Cs3Y(PO4)2 (P21): calculated and measured properties

Volume: calculated: r2SCAN meta-GGA 19.18 Å³/atom | experiment: 18.98 Å³/atom (296 K, diffraction)